Relaxed structures from a DFT study of S on F's site in AlF3 (R-3c)

They can include metastable forms and reference structures, such as a clean host or a free molecule. Learned potentials proposed many of the starting structures, and made any amorphous part.

A periodic cell (Al16F47S, charge +1), relaxed in r2SCAN with forces of up to 0.11 eV/Å left:
64
Lattice="-4.884 -8.4593 0 -9.768 0 0 -4.884 -2.8198 -8.323" pbc="T T T"
Al -14.658 -11.268 -8.296
F -13.579 -4.128 -7.543
F -11.086 -8.193 -7.377
F -14.223 -9.891 -7.254
F -16.044 -8.119 -7.323
F -8.721 -7.459 -7.29
F -13.57 -7.423 -7.254
F -11.626 -5.736 -7.346
F -6.923 -5.648 -7.309
F -8.74 -3.874 -7.293
F -11.235 -3.169 -7.229
F -6.227 -3.216 -7.249
F -9.093 -10.101 -6.955
Al -12.214 -4.402 -6.357
Al -14.658 -8.487 -6.252
Al -9.757 -8.371 -6.184
Al -7.334 -4.248 -6.249
F -13.227 -5.521 -5.331
F -8.4 -5.284 -5.252
F -15.771 -9.554 -5.246
F -10.823 -9.406 -5.211
F -13.277 -8.823 -5.162
F -15.139 -7.136 -5.173
F -10.259 -6.964 -5.234
F -5.944 -4.696 -5.193
F -10.893 -4.544 -5.154
F -7.679 -2.823 -5.203
S -3.836 -2.818 -5.203
F -8.345 -8.575 -5.067
Al -12.215 -9.857 -4.157
Al -14.643 -5.729 -4.219
Al -9.777 -5.615 -4.154
Al -7.328 -9.697 -4.048
F -4.212 -4.005 -3.446
F -8.686 -6.675 -3.151
F -9.338 -4.211 -3.154
F -11.229 -2.471 -3.18
F -6.223 -2.432 -3.159
F -11.807 -8.456 -3.097
F -6.741 -8.365 -3.057
F -13.61 -6.647 -3.113
F -11.162 -5.985 -3.084
F -8.735 -1.769 -3.111
F -6.207 -5.909 -3.03
F -3.806 -1.516 -2.86
Al -12.19 -7.042 -2.067
Al -9.772 -2.836 -2.11
Al -7.291 -7.009 -2.037
Al -4.866 -2.723 -2.039
F -5.863 -3.933 -1.166
F -10.788 -3.889 -1.083
F -8.332 -3.188 -1.052
F -3.469 -3.2 -1.054
F -10.257 -1.407 -1.135
F -13.243 -8.081 -1.03
F -8.336 -8.095 -1.033
F -10.789 -7.397 -1.005
F -12.634 -5.642 -1.041
F -7.775 -5.641 -1.04
F -5.871 -7.351 -0.907
F -5.372 -1.418 -0.949
Al -7.29 -4.272 -0.044
Al -12.187 -4.242 -0.018
Al -9.753 -0.103 -0.045

A periodic cell (Al16F47S, charge +3), relaxed in r2SCAN with forces of up to 0.21 eV/Å left:
64
Lattice="-4.884 -8.4593 0 -9.768 0 0 -4.884 -2.8198 -8.323" pbc="T T T"
F -9.37 -9.749 -7.369
F -14.218 -9.795 -7.302
F -16.161 -8.094 -7.289
F -11.717 -5.909 -7.322
F -6.956 -5.582 -7.272
F -6.341 -3.088 -7.286
F -11.333 -8.145 -7.157
F -13.613 -7.303 -7.203
F -8.838 -7.282 -7.249
F -8.814 -3.8 -7.236
F -13.67 -3.602 -7.075
F -11.318 -2.878 -7.146
Al -14.802 -8.467 -6.277
Al -9.672 -8.474 -6.256
Al -7.33 -4.174 -6.228
Al -12.225 -6.972 -5.979
S -12.225 -3.629 -6.007
F -13.052 -8.495 -5.263
F -10.539 -6.902 -5.262
F -15.615 -9.601 -5.186
F -8.256 -8.809 -5.246
F -15.172 -7.128 -5.151
F -8.399 -5.235 -5.187
F -5.855 -4.61 -5.237
F -7.697 -2.706 -5.2
F -10.71 -9.415 -5.134
F -13.136 -5.821 -5.073
F -10.622 -4.143 -5.011
Al -7.254 -9.751 -4.088
Al -4.965 -5.686 -4.095
Al -7.266 -1.392 -4.077
Al -9.757 -5.44 -4.044
F -8.822 -6.708 -3.191
F -4.384 -4.205 -3.247
F -3.853 -1.743 -3.245
F -8.793 -1.642 -3.177
F -11.798 -8.377 -3.118
F -6.842 -8.362 -3.137
F -11.23 -5.888 -3.104
F -6.421 -5.856 -3.106
F -11.232 -2.451 -3.113
F -6.295 -2.468 -3.078
F -13.761 -6.721 -2.977
F -9.241 -4.151 -2.97
Al -7.371 -6.997 -2.121
Al -4.808 -2.804 -2.139
Al -9.788 -2.701 -2.057
Al -12.247 -6.994 -2.014
F -5.785 -3.99 -1.153
F -8.312 -8.118 -1.11
F -7.885 -5.605 -1.064
F -3.412 -3.089 -1.093
F -8.29 -2.962 -1.056
F -13.224 -8.106 -0.989
F -10.79 -7.383 -1.001
F -5.952 -7.258 -1.049
F -12.653 -5.572 -1.007
F -10.741 -3.805 -0.989
F -5.296 -1.419 -1.012
F -10.208 -1.321 -1.016
Al -7.292 -4.164 -0.338
Al -9.684 -8.426 -0.071
Al -4.959 -8.341 -0.039
Al -2.463 -4.141 -0.01

A periodic cell (Al16F47S, charge +2, atomic moments summing to 0.7 μB), relaxed in r2SCAN with forces of up to 0.20 eV/Å left:
64
Lattice="-4.884 -8.4593 0 -9.768 0 0 -4.884 -2.8198 -8.323" pbc="T T T"
Al -14.633 -11.252 -8.32
F -11.096 -8.204 -7.375
F -11.564 -5.759 -7.368
F -13.561 -4.032 -7.384
F -14.185 -9.877 -7.288
F -16.036 -8.122 -7.329
F -8.713 -7.48 -7.274
F -6.954 -5.647 -7.327
F -8.763 -3.874 -7.294
F -6.245 -3.225 -7.26
F -13.555 -7.391 -7.246
F -11.22 -3.159 -7.228
F -9.184 -10.127 -6.9
Al -12.088 -4.449 -6.392
Al -14.636 -8.485 -6.285
Al -7.361 -4.253 -6.26
Al -9.779 -8.345 -6.18
F -15.75 -9.588 -5.273
F -13.217 -5.377 -5.319
F -10.838 -9.364 -5.181
F -13.28 -8.822 -5.171
F -15.118 -7.151 -5.184
F -10.236 -6.95 -5.221
F -8.402 -5.282 -5.243
F -5.952 -4.74 -5.229
F -7.665 -2.822 -5.202
S -4.177 -2.818 -5.211
F -8.337 -8.721 -5.076
F -10.869 -4.512 -5.13
Al -14.663 -5.755 -4.223
Al -12.244 -9.85 -4.146
Al -9.752 -5.616 -4.122
Al -7.202 -9.649 -4.011
F -4.307 -3.983 -3.498
F -8.667 -6.708 -3.161
F -11.212 -2.484 -3.186
F -11.839 -8.456 -3.078
F -13.601 -6.626 -3.126
F -11.15 -5.981 -3.075
F -9.299 -4.225 -3.12
F -6.248 -2.421 -3.144
F -8.758 -1.768 -3.106
F -6.678 -8.342 -3.032
F -6.218 -5.898 -3.033
F -3.793 -1.616 -3.028
Al -12.19 -7.037 -2.058
Al -9.748 -2.852 -2.087
Al -7.286 -6.991 -2.027
Al -4.89 -2.737 -2.033
F -5.866 -3.955 -1.173
F -8.31 -8.123 -1.061
F -10.786 -3.897 -1.087
F -3.472 -3.205 -1.091
F -10.228 -1.426 -1.097
F -13.243 -8.072 -0.99
F -10.781 -7.389 -1.005
F -12.646 -5.641 -1.042
F -7.811 -5.64 -1.04
F -8.315 -3.16 -1.017
F -5.341 -1.398 -0.988
F -5.872 -7.328 -0.899
Al -7.285 -4.29 -0.053
Al -9.776 -0.09 -0.052
Al -12.19 -4.246 -0.025

A periodic cell (Al38F113S, charge +3), relaxed in r2SCAN:
152
Lattice="0 0 -12.4844 7.326 9.8692 4.1615 12.21 -1.4099 -4.1615" pbc="T T T"
F 12.623 0.059 -15.653
Al 12.244 1.4 -14.529
F 6.409 0.312 -13.578
F 13.709 0.956 -13.553
F 8.817 1.072 -13.571
F 11.245 0.305 -13.526
F 11.839 2.792 -13.486
Al 5.019 0.026 -12.581
Al 9.781 -0.043 -12.517
Al 12.241 4.239 -12.483
F 10.804 -1.13 -11.493
F 8.322 -0.365 -11.488
F 10.215 1.348 -11.468
F 5.313 1.392 -11.468
F 8.339 3.122 -11.461
F 5.897 3.871 -11.458
F 12.682 5.682 -11.498
F 15.689 7.392 -11.463
F 3.445 3.122 -11.42
F 13.251 3.184 -11.431
F 10.793 3.879 -11.444
F 15.66 3.936 -11.438
F 18.127 8.116 -11.449
F 3.327 -0.14 -11.313
Al 9.778 2.738 -10.47
Al 12.284 7.085 -10.458
Al 4.898 2.819 -10.417
Al 14.673 2.879 -10.367
Al 17.117 7.016 -10.42
F 11.835 -0.029 -9.464
F 11.293 5.881 -9.478
F 6.874 -0.011 -9.364
F 3.892 1.699 -9.362
F 8.754 1.73 -9.377
F 13.671 1.74 -9.389
F 6.317 2.485 -9.365
F 11.202 2.464 -9.393
F 4.44 4.224 -9.381
F 9.294 4.168 -9.402
F 6.318 5.997 -9.372
F 13.656 6.721 -9.359
F 8.753 6.761 -9.423
F 16.717 8.415 -9.379
F 14.204 4.248 -9.324
F 16.111 5.967 -9.346
F 11.785 8.435 -9.305
Al 9.8 5.629 -8.683
Al 12.223 1.345 -8.398
Al 4.839 5.668 -8.378
Al 7.316 1.401 -8.343
Al 14.665 5.651 -8.314
Al 2.536 1.517 -8.226
F 1.073 0.937 -7.417
F 10.781 1.066 -7.354
F 3.481 0.348 -7.283
F 13.211 0.32 -7.297
F 8.316 0.367 -7.285
F 5.894 1.121 -7.264
F 12.661 2.766 -7.334
F 7.77 2.851 -7.276
F 5.844 4.547 -7.344
F 13.138 5.303 -7.267
F 10.248 6.712 -7.344
F 5.319 7.032 -7.306
F 15.025 7.042 -7.267
F 13.169 8.818 -7.272
F 2.928 2.886 -7.246
F 10.668 4.451 -7.176
F 15.604 4.556 -7.239
F 8.372 5.314 -7.21
F 8.345 8.993 -7.133
Al 9.762 0.026 -6.297
Al 12.334 4.093 -6.281
Al 7.143 4.154 -6.274
Al 4.918 0.057 -6.171
Al 14.633 8.464 -6.25
Al 9.771 5.639 -5.993
S 9.741 8.988 -6.031
F 9.384 1.523 -5.269
F 8.941 4.145 -5.266
F 11.43 5.711 -5.277
F 6.412 7.997 -5.262
F 11.186 -0.274 -5.245
F 14.211 1.416 -5.182
F 4.424 1.453 -5.178
F 6.35 3.079 -5.163
F 11.27 3.187 -5.16
F 3.905 3.931 -5.172
F 13.654 3.935 -5.164
F 6.808 5.508 -5.165
F 16.634 5.628 -5.184
F 13.568 7.362 -5.222
F 18.517 7.355 -5.248
F 16.056 8.125 -5.225
F 6.348 -0.251 -5.143
F 8.85 6.79 -5.086
F 11.374 8.475 -5.019
Al 12.156 -1.324 -4.207
Al 17.067 7.064 -4.191
Al 4.864 2.824 -4.104
Al 9.848 2.78 -4.099
Al 14.667 2.807 -4.114
Al 7.242 6.919 -4.083
Al 12.239 7.213 -4.043
F 7.833 0.039 -3.153
F 8.343 2.551 -3.198
F 10.206 4.268 -3.151
F 13.166 5.973 -3.172
F 15.619 6.743 -3.154
F 7.801 8.375 -3.207
F 17.509 8.477 -3.163
F 2.851 0.016 -3.114
F 5.902 1.749 -3.1
F 10.79 1.74 -3.07
F 3.444 2.495 -3.073
F 13.227 2.495 -3.086
F 5.306 4.237 -3.099
F 15.072 4.243 -3.121
F 5.811 6.711 -3.1
F 10.746 6.757 -3.138
F 8.244 5.887 -2.99
F 12.749 8.496 -2.976
Al 2.423 1.415 -2.072
Al 7.386 1.433 -2.122
Al 14.636 5.67 -2.103
Al 7.339 9.797 -2.136
Al 4.843 5.621 -2.034
Al 9.765 5.64 -2.023
F 6.94 2.812 -1.065
F 13.647 4.588 -1.067
F 11.223 5.291 -1.058
F 16.079 5.336 -1.076
F 14.226 7.093 -1.065
F 16.112 8.844 -1.064
F 8.768 9.502 -1.095
F 1.425 0.341 -1.023
F 3.866 1.022 -1.011
F 3.865 4.534 -1.01
F 8.801 4.541 -0.995
F 6.311 5.295 -1.032
F 9.374 7.051 -1.015
F 11.218 8.832 -1.016
Al 7.33 4.22 -0.005
Al 9.774 8.481 0.005
Al 14.698 8.489 -0.014
F 7.736 5.64 1.048
F 5.851 7.413 1.033
F 8.314 8.139 1.014
F 10.798 7.423 1.069
F 13.266 8.187 1.053
Al 7.27 7.086 2.028
F 6.94 8.476 3.151

A periodic cell (Al16F47S, charge +3), relaxed in r2SCAN with forces of up to 0.22 eV/Å left:
64
Lattice="-4.884 -8.4593 0 -9.768 0 0 -4.884 -2.8198 -8.323" pbc="T T T"
Al -14.61 -11.21 -8.321
Al -17.076 -7.067 -8.319
F -14.052 -9.818 -7.378
F -11.624 -5.734 -7.417
F -16.058 -8.187 -7.324
F -11.304 -8.18 -7.297
F -8.734 -7.433 -7.256
F -13.673 -7.259 -7.279
F -6.933 -5.661 -7.282
F -8.746 -3.857 -7.31
F -6.264 -3.199 -7.267
F -9.399 -9.857 -7.239
F -11.153 -3.117 -7.187
F -13.535 -3.75 -7.122
Al -14.572 -8.478 -6.36
Al -12.057 -4.429 -6.414
Al -9.864 -8.413 -6.311
Al -7.335 -4.225 -6.263
F -15.483 -9.703 -5.337
F -13.219 -5.282 -5.269
F -8.235 -9.2 -5.206
F -13.2 -8.746 -5.225
F -15.173 -7.206 -5.223
F -10.123 -7.031 -5.235
F -8.358 -5.239 -5.212
F -5.859 -4.655 -5.218
F -10.845 -4.536 -5.158
F -7.645 -2.796 -5.189
F -10.768 -9.408 -5.128
S -4.052 -2.769 -4.584
Al -14.696 -5.84 -4.277
Al -12.242 -9.827 -4.15
Al -16.656 -9.656 -4.128
Al -9.741 -5.63 -4.142
F -4.276 -3.986 -3.372
F -8.675 -6.734 -3.198
F -13.619 -6.644 -3.161
F -3.905 -1.749 -3.215
F -11.82 -8.474 -3.063
F -6.713 -8.327 -3.13
F -11.161 -6.009 -3.125
F -6.248 -5.894 -3.085
F -9.346 -4.226 -3.101
F -11.22 -2.461 -3.115
F -8.794 -1.749 -3.148
F -6.276 -2.475 -3.046
Al -12.191 -7.026 -2.06
Al -7.327 -6.986 -2.055
Al -9.722 -2.833 -2.043
Al -5.08 -2.804 -1.789
F -8.349 -8.194 -1.167
F -7.904 -5.657 -1.052
F -12.658 -5.584 -1.089
F -5.902 -4.12 -1.081
F -8.259 -3.137 -1.06
F -3.535 -3.143 -1.059
F -13.234 -8.065 -1.016
F -10.776 -7.351 -0.995
F -5.934 -7.341 -0.995
F -10.789 -3.856 -1.045
F -10.123 -1.405 -1.014
F -5.422 -1.363 -0.952
Al -4.89 -8.423 -0.008
Al -7.391 -4.316 -0.041

A periodic cell (Al16F47S, charge +3), relaxed in r2SCAN with forces of up to 0.22 eV/Å left:
64
Lattice="-4.884 -8.4593 0 -9.768 0 0 -4.884 -2.8198 -8.323" pbc="T T T"
Al -14.614 -11.202 -8.312
F -14.049 -9.817 -7.375
F -11.616 -5.732 -7.423
F -16.048 -8.172 -7.339
F -11.278 -8.182 -7.279
F -8.743 -7.429 -7.285
F -13.665 -7.26 -7.259
F -6.944 -5.658 -7.294
F -8.756 -3.854 -7.302
F -6.26 -3.208 -7.26
F -9.373 -9.888 -7.207
F -13.544 -3.8 -7.167
F -11.166 -3.108 -7.182
Al -14.576 -8.484 -6.356
Al -12.062 -4.429 -6.419
Al -9.822 -8.422 -6.291
Al -7.34 -4.228 -6.264
F -15.502 -9.699 -5.343
F -13.234 -5.288 -5.282
F -8.219 -9.065 -5.218
F -13.198 -8.756 -5.224
F -15.189 -7.226 -5.214
F -10.118 -7.03 -5.232
F -8.358 -5.243 -5.214
F -5.865 -4.68 -5.217
F -10.855 -4.546 -5.163
F -7.63 -2.804 -5.181
F -10.747 -9.418 -5.111
S -4.096 -2.829 -4.589
Al -14.702 -5.865 -4.274
Al -12.235 -9.828 -4.15
Al -16.695 -9.619 -4.148
Al -9.742 -5.632 -4.143
F -4.248 -4.014 -3.385
F -3.909 -1.76 -3.272
F -13.612 -6.657 -3.17
F -8.669 -6.723 -3.189
F -11.81 -8.478 -3.058
F -6.707 -8.326 -3.105
F -11.157 -6.013 -3.121
F -6.239 -5.895 -3.07
F -9.358 -4.216 -3.115
F -11.231 -2.437 -3.148
F -8.782 -1.749 -3.146
F -6.269 -2.484 -3.034
Al -12.189 -7.029 -2.06
Al -9.731 -2.826 -2.057
Al -7.326 -6.988 -2.04
Al -5.1 -2.798 -1.762
F -8.356 -8.2 -1.163
F -12.661 -5.582 -1.1
F -5.906 -4.129 -1.077
F -10.808 -3.846 -1.069
F -8.274 -3.154 -1.054
F -3.541 -3.131 -1.078
F -13.236 -8.063 -1.019
F -10.779 -7.348 -0.989
F -5.936 -7.335 -0.971
F -7.906 -5.666 -1.032
F -10.136 -1.399 -1.032
F -5.436 -1.353 -0.939
Al -4.886 -8.432 -0.006
Al -7.387 -4.326 -0.024
Al -12.195 -4.245 -0.007

A periodic cell (Al16F47S, charge +3), relaxed in r2SCAN with forces of up to 0.23 eV/Å left:
64
Lattice="-4.884 -8.4593 0 -9.768 0 0 -4.884 -2.8198 -8.323" pbc="T T T"
F -14.23 -9.857 -7.39
F -11.294 -8.2 -7.398
F -8.778 -7.413 -7.357
F -13.608 -7.276 -7.359
F -11.66 -5.74 -7.4
F -16.003 -8.046 -7.3
F -6.924 -5.632 -7.318
F -13.603 -3.883 -7.328
F -8.772 -3.901 -7.308
F -6.332 -3.182 -7.308
F -9.416 -9.89 -7.237
F -11.188 -3.225 -7.236
Al -14.542 -8.362 -6.363
Al -12.173 -4.471 -6.369
Al -9.927 -8.4 -6.338
Al -7.345 -4.243 -6.229
S -17.171 -10.065 -6.039
F -15.749 -9.654 -5.318
F -8.29 -8.877 -5.279
F -13.261 -8.819 -5.266
F -10.219 -7.044 -5.275
F -10.803 -9.483 -5.215
F -15.048 -7.085 -5.212
F -13.222 -5.269 -5.248
F -8.369 -5.337 -5.248
F -10.851 -4.561 -5.192
F -5.889 -4.575 -5.243
F -7.787 -2.816 -5.24
Al -12.266 -9.865 -4.202
Al -9.773 -5.686 -4.192
Al -14.646 -5.627 -4.199
F -8.743 -6.816 -3.18
F -6.321 -5.899 -3.175
F -9.276 -4.31 -3.165
F -4.426 -4.173 -3.179
F -6.425 -2.515 -3.168
F -8.856 -1.743 -3.165
F -11.86 -8.485 -3.134
F -13.653 -6.667 -3.135
F -11.173 -6.022 -3.135
F -11.257 -2.592 -3.052
F -6.797 -8.47 -3.031
F -3.951 -1.679 -3.047
Al -7.283 -6.948 -2.179
Al -9.698 -2.943 -2.174
Al -5.035 -2.844 -2.175
Al -2.456 -1.434 -2.16
Al -12.23 -7.057 -2.111
F -8.206 -8.463 -1.155
F -3.25 -2.885 -1.158
F -10.548 -1.38 -1.154
F -13.31 -8.114 -1.059
F -10.782 -7.479 -1.063
F -7.875 -5.668 -1.112
F -12.598 -5.597 -1.069
F -5.849 -4.002 -1.119
F -8.296 -3.086 -1.099
F -5.955 -7.317 -1.01
F -10.703 -3.897 -1.039
F -5.367 -1.504 -1.007
Al -7.33 -4.267 -0.134
Al -4.946 -8.44 -0.019
Al -12.162 -4.23 -0.01
Al -4.888 -0.055 -0.03

A periodic cell (Al38F113S, charge +3), relaxed in r2SCAN:
152
Lattice="0 0 -12.4844 7.326 9.8692 4.1615 12.21 -1.4099 -4.1615" pbc="T T T"
F 12.537 -0.01 -15.543
Al 12.038 1.478 -14.628
F 8.746 1.107 -13.563
F 6.319 0.375 -13.548
F 11.182 0.372 -13.525
F 13.689 0.956 -13.528
F 11.831 2.81 -13.506
Al 4.947 -0.011 -12.505
Al 9.698 0.009 -12.524
Al 12.226 4.248 -12.466
F 10.698 -1.088 -11.475
F 8.3 -0.316 -11.454
F 10.187 1.373 -11.462
F 8.366 3.151 -11.502
F 5.989 3.98 -11.468
F 15.686 3.957 -11.471
F 5.268 1.436 -11.435
F 13.256 3.119 -11.417
F 10.816 3.855 -11.437
F 12.679 5.623 -11.422
F 15.654 7.359 -11.434
F 18.113 8.082 -11.432
Al 5.012 2.946 -10.492
Al 9.775 2.769 -10.435
Al 14.715 2.963 -10.423
Al 12.242 7.017 -10.366
Al 17.077 7.026 -10.391
S 2.373 1.206 -10.155
F 13.777 1.397 -9.402
F 3.767 1.65 -9.407
F 8.742 1.73 -9.374
F 6.258 2.434 -9.353
F 11.253 2.392 -9.4
F 9.332 4.159 -9.407
F 11.223 5.905 -9.385
F 16.079 5.939 -9.358
F 6.352 5.958 -9.4
F 8.799 6.687 -9.396
F 16.643 8.464 -9.39
F 11.726 -0.076 -9.282
F 6.883 -0.019 -9.338
F 4.483 4.206 -9.349
F 14.175 4.202 -9.313
F 13.663 6.704 -9.33
F 11.793 8.431 -9.32
Al 9.769 5.534 -8.395
Al 4.923 5.681 -8.36
Al 12.14 1.35 -8.252
Al 7.322 1.389 -8.313
Al 14.66 5.646 -8.279
F 8.296 0.319 -7.264
F 5.836 1.056 -7.256
F 7.696 2.809 -7.29
F 12.68 2.779 -7.338
F 10.773 4.474 -7.337
F 5.874 4.59 -7.296
F 15.668 4.571 -7.26
F 8.335 5.283 -7.324
F 13.215 5.289 -7.267
F 10.255 6.917 -7.335
F 5.34 7.058 -7.291
F 15.1 7.057 -7.267
F 13.238 8.816 -7.275
F 13.206 0.312 -7.235
F 10.73 1.079 -7.237
F 8.409 8.859 -7.211
F 10.825 9.451 -7.208
F 3.404 0.25 -7.14
F 0.953 1.129 -7.138
F 2.949 2.825 -7.127
Al 4.97 -0.129 -6.263
Al 7.289 4.241 -6.269
Al 12.194 4.197 -6.274
Al 9.823 8.223 -6.329
Al 19.367 8.444 -6.26
Al 9.72 -0.01 -6.209
Al 2.435 1.403 -6.209
Al 14.671 8.457 -6.228
F 6.312 -0.286 -5.152
F 11.171 -0.344 -5.171
F 1.657 -0.042 -5.237
F 9.285 1.417 -5.21
F 4.088 1.455 -5.247
F 11.17 3.135 -5.24
F 6.213 3.153 -5.242
F 8.712 3.916 -5.242
F 13.599 3.865 -5.2
F 11.747 5.627 -5.245
F 6.912 5.66 -5.208
F 16.667 5.665 -5.171
F 13.631 7.367 -5.23
F 8.751 7.479 -5.172
F 6.306 8.136 -5.175
F 11.156 8.129 -5.176
F 16.112 8.137 -5.193
F 14.251 1.408 -5.148
F 3.832 3.974 -5.118
F 18.569 7.359 -5.147
Al 9.704 2.861 -4.218
Al 14.651 2.863 -4.165
Al 12.23 6.987 -4.189
Al 4.867 2.909 -4.093
Al 7.299 7.059 -4.139
Al 17.078 7.053 -4.114
F 5.841 1.728 -3.184
F 10.675 1.77 -3.161
F 8.276 2.53 -3.169
F 10.184 4.252 -3.167
F 2.883 -0.001 -3.072
F 7.744 0.01 -3.118
F 13.228 2.419 -3.088
F 3.44 2.491 -3.077
F 15.043 4.249 -3.116
F 5.338 4.268 -3.082
F 13.209 5.94 -3.126
F 8.351 6.032 -3.124
F 10.802 6.723 -3.136
F 15.637 6.735 -3.103
F 5.886 6.754 -3.099
F 12.678 8.403 -3.149
F 7.754 8.508 -3.087
F 17.512 8.466 -3.094
Al 7.312 1.444 -2.123
Al 9.798 5.667 -2.104
Al 14.642 5.656 -2.065
Al 2.439 1.41 -2.018
Al 4.892 5.682 -2.044
F 6.892 2.856 -1.083
F 8.805 4.594 -1.084
F 16.104 5.311 -1.064
F 9.384 7.142 -1.076
F 1.42 0.357 -0.972
F 3.857 1.039 -0.98
F 3.876 4.6 -1.031
F 13.659 4.563 -1.014
F 6.352 5.348 -1.049
F 11.213 5.306 -1.037
F 14.193 7.066 -1.032
F 11.287 8.787 -0.96
F 16.062 8.781 -1.017
Al 7.397 4.264 -0.06
Al 14.651 8.446 0.04
Al 19.491 8.429 -0.01
Al 9.85 8.426 0.074
F 3.542 3.275 1.048
F 7.829 5.671 0.99
F 8.346 8.174 0.993
F 10.795 7.343 1.087
F 5.906 7.396 1.061
F 13.217 8.118 1.074
Al 7.363 7.038 2.048
F 6.96 8.424 3.137

A periodic cell (Al16F47S, charge +2, atomic moments summing to 0.7 μB), relaxed in r2SCAN with forces of up to 0.15 eV/Å left:
64
Lattice="-4.884 -8.4593 0 -9.768 0 0 -4.884 -2.8198 -8.323" pbc="T T T"
Al -9.816 -11.2 -8.311
Al -17.057 -7.071 -8.31
F -14.222 -9.899 -7.414
F -11.25 -8.169 -7.354
F -13.644 -7.367 -7.352
F -8.826 -7.312 -7.436
F -8.728 -3.927 -7.359
F -11.137 -3.363 -7.436
F -16.071 -8.138 -7.279
F -11.759 -5.725 -7.323
F -6.88 -5.657 -7.3
F -13.636 -3.852 -7.325
F -6.336 -3.173 -7.312
F -9.431 -9.83 -7.249
Al -14.6 -8.444 -6.35
Al -9.845 -8.341 -6.25
Al -12.156 -4.342 -6.332
Al -7.337 -4.255 -6.243
S -17.15 -10.296 -5.879
F -15.649 -9.815 -5.3
F -10.398 -6.924 -5.312
F -10.844 -9.477 -5.225
F -13.303 -8.853 -5.246
F -8.488 -8.431 -5.176
F -15.051 -7.1 -5.235
F -8.365 -5.339 -5.249
F -13.206 -5.222 -5.229
F -5.881 -4.574 -5.246
F -10.8 -4.478 -5.185
F -7.797 -2.839 -5.245
Al -12.262 -9.876 -4.213
Al -9.793 -5.672 -4.209
Al -14.632 -5.647 -4.226
F -13.65 -6.692 -3.156
F -6.316 -5.913 -3.203
F -4.428 -4.218 -3.156
F -6.407 -2.538 -3.197
F -11.865 -8.492 -3.135
F -8.771 -6.772 -3.149
F -11.2 -5.986 -3.139
F -9.268 -4.315 -3.147
F -8.83 -1.778 -3.143
F -3.912 -1.73 -3.086
F -6.786 -8.471 -3.049
F -11.227 -2.621 -3.038
Al -7.286 -6.945 -2.196
Al -5.019 -2.866 -2.195
Al -2.433 -1.442 -2.188
Al -12.222 -7.055 -2.118
Al -9.688 -2.96 -2.136
F -8.191 -8.456 -1.189
F -3.22 -2.88 -1.17
F -10.544 -1.383 -1.156
F -13.303 -8.103 -1.065
F -10.746 -7.465 -1.114
F -7.824 -5.663 -1.1
F -12.604 -5.601 -1.081
F -5.868 -3.96 -1.098
F -8.305 -3.109 -1.054
F -5.317 -1.493 -1.106
F -5.948 -7.318 -1.035
F -10.698 -3.93 -1.008
Al -7.32 -4.269 -0.058
Al -4.866 -0.074 -0.08
